Simulation summary

SevenNet-l3i5 (machine-learned potential) predicts that Pb2SiS4 [P21/m] has a volume of 26.2 Å³/atom. Measurements on Pb2SiS4 (P21/c) find a volume of 24.43 Å³/atom (diffraction).
TM predicts that cubic SnGe [F-43m, cubic] (at 0.5 GPa) has a density of states within about 0.2 eV of the Fermi level of 0.019 states/eV per atom.
revTPSS gives tetragonal W2IrRu [P4/mmm, tetragonal] a calculated band gap of 0.00 eV.
DFT-r2SCAN gives orthorhombic Eu2CdBi2 [Cmc2_1, orthorhombic] (remark: without LO-TO splitting) a highest zone-center phonon of 126 cm-1.
DFT-HSE06 gives orthorhombic Cu2GeTe3 [Imm2, orthorhombic] a volume of 27.1 Å³/atom.
N12 gives Hf2GeTiO8 [Cmmm] a volume of 10.9 Å³/atom.
rVV10 predicts that monoclinic SO3 [P2_1/c, monoclinic] (+0.75% biaxial strain in the (001) plane) has a lowest optical phonon at the zone centre (negative if imaginary) of 46.18 cm⁻¹.
DFT-PBEsol predicts that SrAg6F8 [R-3] (-1.5% uniaxial strain along [1-100]) has a lowest optical phonon at the zone centre (negative if imaginary) of 37.34 cm⁻¹.
DFT-r2SCAN gives orthorhombic LiBiTi2O6 [Pmm2, orthorhombic] (remark: doubtful) an electron effective mass of 1.36 m_e.
PET-OMAD-S (machine-learned potential) predicts that SrPd2GeP [I4mm] has a formation energy of -0.83 eV/atom.
DFT-PBEsol gives AlSnCu [Ima2] a density of states within about 0.4 eV of the Fermi level of 0.327 states/eV per atom, a highest zone-centre vibration of the computed cell of 234.2 cm⁻¹ and an energy of mixing from Al2Cu and Sn2Cu in the I4/mcm structure of 47.08 meV/atom.
DFT-PBEsol gives tetragonal PtNi2Al [I-4m2, tetragonal] a magnetic moment of 0.07 μB/atom.